First-principles data

[r2SCAN+D3(BJ)] Re3S4Se2 (space group P3m1): average volume per atom = 19.6 A^3/atom
[GGA-PBEsol] YNi4GaAl2 (space group R-3m): average volume per atom = 14.1 A^3/atom
[AM05] strontium titanate (space group R-3c): average volume per atom = 11.9 A^3/atom; vs experimental value: SrTiO3 (Pm-3m): volume 11.91 Å³/atom (diffraction)
[r²SCAN] scheelite-type BaMoO4 (space group I41/a), -1.5% biaxial strain in the (001) plane: average volume per atom = 16.5 A^3/atom; vs experimental value: unstrained BaMoO4 (I41/a): volume 16.67 Å³/atom (298 K, diffraction)
[r²SCAN] CsKNa2Hg4P4 (space group I4mm): average volume per atom = 27.2 A^3/atom
[r²SCAN] Cs2PbCrCl6 (space group Fm-3m), no spin: average volume per atom = 29.1 A^3/atom
[r2SCAN+SOC] molybdenum mononitride (space group P6_3/mmc), +0.8% uniaxial strain along [1-100]: average volume per atom = 10.0 A^3/atom; vs experimental value: unstrained MoN (P63mc): volume 10.01 Å³/atom (diffraction)
[LAK] ZrIr2Au (space group P4/mmm): average volume per atom = 16.8 A^3/atom
[r²SCAN] Pd4In3 (space group I4/mmm): average volume per atom = 17.7 A^3/atom
[rigid-ion Morse (force field)] K2NiF4-type Ba2ZrO4: average volume per atom = 17.0 A^3/atom; vs experimental value: volume 17.16 Å³/atom (diffraction)
[MACE-MPA-0 (machine-learned potential)] La2SiO2 (space group I4/mmm): average volume per atom = 21.3 A^3/atom
[GGA-PBEsol] K2PbZn2S4 (space group C2/m): average volume per atom = 24.3 A^3/atom
[r2SCAN+D3(BJ)] Ga4Se3S (space group P1), Cm order with 39% unlike pairs: average volume per atom = 23.8 A^3/atom
[GGA-PBEsol] Pb3CdSe4 (space group P4/mmm), -2% biaxial strain in the (100) plane: average volume per atom = 26.4 A^3/atom
[rSCAN] SrAuGa6 (space group P4/mmm): average volume per atom = 20.2 A^3/atom
[PET-MAD-S 1.6 (machine-learned potential)] HgGaSe2 (space group I4/mcm), at 2 GPa: average volume per atom = 23.1 A^3/atom